Calculated properties

HISS run on RuF2Cl2 [#65] (remark: not the ground state) finished: net magnetic moment = 0.40 μB/atom
r²SCAN run on Hf5AlRh4 [#123], at 6 GPa finished: density of states within about 0.2 eV of the Fermi level = 0.730 states/eV per atom
PBEsol run on Pd10Au2In3Bi [Pmmm] finished: volume = 16.2 Å³/atom
rVV10 run on C24H20O4 [#14] finished: lowest optical phonon at the zone centre (negative if imaginary) = 40.65 cm⁻¹
r²SCAN run on Al2Ti2O7 [#15], at 6 GPa (remark: doubtful) finished: hole mass (harmonic mean over directions) = 2.916 m_e
PBEsol run on Hf2GeSiO8 [#10], on the lattice of Hf2SnSiO8 finished: mean electron effective mass = 0.38 m_e
PBEsol+SOC run on PuI3, 2D sheet finished: largest spin moment on one atom = 4.758 μB, largest orbital moment on one atom, in size = 3.145 μB
HSE06 run on URhAl [P-62m], +2.25% uniaxial strain along [0001], other dimensions held finished: density of states within about 0.2 eV of the Fermi level = 0.486 states/eV per atom, spin polarisation near the Fermi level = 9.11 %, largest spin moment on one atom = 2.004 μB; vs experiment: unstrained URhAl (ZrNiAl type, P-62m): ordered moment = 0.94 μB (for U, polarized neutron diffraction)
r2SCAN0 run on Li2O [Pnma], -0.75% uniaxial strain along [001] finished: calculated band gap = 9.00 eV; vs experiment: unstrained Li2O (Fm-3m): band gap = 8.0 eV
r²SCAN run on Zr2MgN [#63] finished: formation energy = -0.98 eV/atom
PBEsol run on GaAlPAs [#25], +2.25% biaxial strain in the (100) plane, other dimensions held finished: energy relative to the unstrained cell = 11.73 meV/atom, mean in-plane stress, positive in tension = 3.927 GPa
rMGGAC run on NiPdIn2 [#25] finished: density of states within about 0.4 eV of the Fermi level = 0.367 states/eV per atom
r²SCAN run on VRh [#65], -2% biaxial strain in the (001) plane finished: volume = 13.1 Å³/atom; vs experiment: unstrained VRh (P4/mmm): volume = 13.58 Å³/atom (diffraction)
HSE06+D3(BJ) run on C3H5N5 [#14] (remark: without LO-TO splitting) finished: highest zone-center phonon frequency = 3341 cm-1
MS2 run on Ge [#229] finished: density of states within about 0.2 eV of the Fermi level = 0.470 states/eV per atom, mean Fermi velocity = 16.53 10⁵ m/s
r2SCAN+rVV10 run on AgCu [#166], +1.5% uniaxial strain along [0001] finished: density of states within about 0.2 eV of the Fermi level = 0.273 states/eV per atom, mean Fermi velocity = 12.83 10⁵ m/s
rSCAN run on Zr9Pd11 [I4/m], at 16 GPa finished: density of states within about 0.4 eV of the Fermi level = 0.775 states/eV per atom
PBEsol run on Ruddlesden–Popper Sr3Ti2O7 [#139], +1.5% biaxial strain in the (100) plane finished: calculated smallest direct gap = 2.159 eV
PET-MAD-S 1.6 (machine-learned potential) run on V5Ir4Pd [#123] finished: bulk modulus = 232 GPa
r²SCAN run on V2FeIr9 [#123] (remark: not the ground state) finished: elastic constant C13 = 227.8 GPa, elastic constant C33 = 532.5 GPa, elastic constant C44 = 251.6 GPa, largest spin moment on one atom = 3.316 μB, Poisson's ratio (Hill average) = 0.239, longitudinal speed of sound in a polycrystal = 5.683 km/s
r2SCAN+SOC run on BaSrHfS4 [#65], +0.5% biaxial strain in the (001) plane (remark: doubtful) finished: mean electron effective mass = 0.27 m_e
r2SCAN+rVV10 run on Sn2PtSe6 [#164], on the lattice of Sn2PtS6 finished: bulk modulus = 79 GPa
TM run on Sc2PBi [P63/mmc] finished: volume = 22.0 Å³/atom
HSE06 run on L10 CoPt [#123], +0.5% uniaxial strain along [001] finished: density of states within about 0.2 eV of the Fermi level = 0.422 states/eV per atom, spin polarisation near the Fermi level = -45.72 %, largest spin moment on one atom = 2.353 μB; vs experiment: CoPt (P4/mmm): ordered moment = 1.7 μB (for Co, on a powder)